SrMgO2 (#62) by GGA-PBE => computed band gap 3.1 eV
ordered W0.75Mo0.25O3 (#38), -3% uniaxial strain along [100] by HSE06@PBE => computed band gap 2.0 eV
ScGa2AlO6 (#146) by DFT-LDA => computed band gap 4.2 eV
BaHgGeSe4 (#40) by HSE06@PBE => computed band gap 2.2 eV [experiment: band gap = 2.49 eV (powder)]
Li2GeWO6 (#148), +2.4% biaxial strain in the (10-10) plane by r²SCAN => computed band gap 2.8 eV
InGaO3 (#155) by HSE06@PBE => computed band gap 2.9 eV [experiment: InGaO3 (β-Ga2O3 type, C2/m): band gap = 3.3 eV (approximate)]
GeSc2Sb2Te7 (#156) by rev-vdW-DF2 => computed band gap 0.4 eV
TaVNb2O10 (#8), at 10 GPa by GGA-PBEsol => computed band gap 1.5 eV
Zn3InAlO6 (R3m), +1% uniaxial strain along [0001] by PBEsol+U => computed band gap 1.8 eV
ZnCuIn4O8 (#216) by BLYP => computed band gap 0.0 eV
ordered AlP0.4As0.6 (#119), -2% uniaxial strain along [100] by r²SCAN => computed band gap 1.6 eV
Mn2Ni2N (#65), at 6 GPa by GGA-PBE => computed band gap 0.0 eV
Y2GeSiO7 (Cm) by HSE06@PBE => computed band gap 6.2 eV
RbF (#225), on the lattice of CsF by GGA-PBE => computed band gap 4.8 eV [experiment: unstrained RbF (NaCl structure, Fm-3m): band gap = 10.35 eV]
SnTeO4 (#65) by GGA-PBE => computed band gap 0.6 eV
InGaAl4N6 (#156), -0.75% biaxial strain in the (0001) plane by HSE06@PBE => computed band gap 2.6 eV